Computed values

Calculations on BiSbSe4 [C2/m] with r2SCAN+D3(BJ) (remark: doubtful: it relaxed to a cell whose proportions differ from the given one's by over 8%) yield an average volume per atom of 27.2 A^3/atom.

Calculations on In5Al3N4Sb4 [R3m] with GGA-PBEsol yield an average volume per atom of 20.4 A^3/atom.

Calculations on FeGaAl [No. 107] (pressure: 8 GPa) with HSE yield an average volume per atom of 11.9 A^3/atom.

With r²SCAN, we obtain for Ti6MnCo [No. 139] (pressure: 6 GPa) an average volume per atom of 14.4 A^3/atom.

With rVV10, we obtain for CTe2 [Cmce] (at 3 GPa) an average volume per atom of 27.1 A^3/atom.

Calculations on Hg2Be4SeTe5 [P3m1] with PET-OMAD-S+D3(BJ) (machine-learned potential) yield an average volume per atom of 23.9 A^3/atom.

With GGA-PBEsol, we obtain for FePdS2 [No. 187] (pressure: 16 GPa) an average volume per atom of 13.2 A^3/atom.

With GGA-PBEsol, we obtain for tin selenide (SnSe) [No. 187] an average volume per atom of 26.0 A^3/atom. When SnSe (Fm-3m) is measured, the volume is 27.27 Å³/atom (diffraction).

With PET-OMat-S (machine-learned potential), we obtain for TaPtSi [No. 62] an average volume per atom of 15.3 A^3/atom.

Calculations on manganese telluride (MnTe) [No. 166] with r2SCAN+rVV10 yield an average volume per atom of 24.3 A^3/atom. Measurements on MnTe (P63/mmc) find a volume of 26.62 Å³/atom (diffraction).

Calculations on C6H14S5 [No. 5] (pressure: 3 GPa) with r2SCAN+D3(BJ) yield an average volume per atom of 9.7 A^3/atom.

Calculations on NiPtBi3 [No. 11] with HSE yield an average volume per atom of 23.2 A^3/atom.

With r2SCAN+rVV10, we obtain for MgCdPt4Ga2 [No. 65] an average volume per atom of 15.3 A^3/atom.

Calculations on YPdSn2 [No. 129] with PET-OMat-S (machine-learned potential) yield an average volume per atom of 23.3 A^3/atom.

Calculations on β-vanadium pentoxide (uniaxially strained by +1% along [010]) with MACE-MPA-0+D3(BJ) (machine-learned potential) yield an average volume per atom of 11.7 A^3/atom. In experiments on unstrained V2O5 (Pmmn), the volume is 12.91 Å³/atom (diffraction).

With rev-vdW-DF2, we obtain for vanadium oxytrifluoride (VOF3) [No. 39] (remark: doubtful) an average volume per atom of 12.7 A^3/atom. In experiments on VOF3 (P21/c), the volume is 13.02 Å³/atom (183 K, diffraction).

With GGA-PBEsol, we obtain for CdMg7S6Se2 [No. 156] an average volume per atom of 23.7 A^3/atom.

With PET-MAD-S 1.6+D3(BJ) (machine-learned potential), we obtain for C8H16N2O8S2 [P-1] (-1.5% uniaxial strain along [001]) an average volume per atom of 8.8 A^3/atom. In experiments on unstrained C8H16N2O8S2 (P-1), the volume is 9.32 Å³/atom (295 K, diffraction).

Calculations on Y4IrNi3 [I4/mmm] with HSE yield an average volume per atom of 19.4 A^3/atom.

Calculations on YbFeIn2 [No. 63] with GGA-PBEsol yield an average volume per atom of 20.7 A^3/atom.

Calculations on Cd4STe3 [No. 160] with LDA yield an average volume per atom of 30.7 A^3/atom.

Calculations on Hg2PoTe [No. 123] (uniaxially strained by +2% along [110]) with MS-B86bl yield an average volume per atom of 29.1 A^3/atom.

Calculations on C2Br3N [No. 14] (pressure: 1.5 GPa) with r2SCAN+D4 yield an average volume per atom of 21.4 A^3/atom.

With r²SCAN, we obtain for TiCr2AlC2 [P63/mmc] (at 10 GPa) (remark: doubtful) an average volume per atom of 10.6 A^3/atom.

With SevenNet-l3i5 (machine-learned potential), we obtain for Zr8C4S [No. 115] an average volume per atom of 17.1 A^3/atom.

With GGA-PBEsol, we obtain for CdMg4O5 [I4/mmm] an average volume per atom of 10.3 A^3/atom.

Calculations on MgAg2SnTe3Se [Cm] with PET-OMat-S (machine-learned potential) yield an average volume per atom of 32.8 A^3/atom.

Calculations on PdHF6 [C2/m] (+1.5% biaxial strain in the (001) plane) with r2SCAN+D3(BJ) (remark: doubtful) yield an average volume per atom of 11.8 A^3/atom.

Calculations on MgHg2S3 [Cc] with HSE yield an average volume per atom of 24.8 A^3/atom.

Calculations on PuIn3 [No. 123] with MACE-MPA-0 (machine-learned potential) (remark: not the ground state) yield an average volume per atom of 25.4 A^3/atom.

With GGA-PBEsol, we obtain for Co6AlGaSi4 [No. 191] an average volume per atom of 12.6 A^3/atom.

With HSE03, we obtain for NiAl3 [P63/mmc] an average volume per atom of 14.2 A^3/atom.